First-principles data

1. orthorhombic GeTe₄Zr [Cmc2₁], Ge_Zr (q = 0), 36-site supercell: DFT-r2SCAN computed largest Eg near the Fermi energy 0.248 eV, computed HOMO-LUMO gap 0.124 eV; vs expt.: GeTe4Zr (Cmc21): optical gap = 0.5 eV (roughly, an indirect gap, at room temperature, from a Tauc plot, on bulk flakes)
2. NTi(110) slab, 9.0 Å thick film: DFT-PBEsol (remark: doubtful: it includes the strain energy of another functional's geometry) γ_surf 2.90 J/m²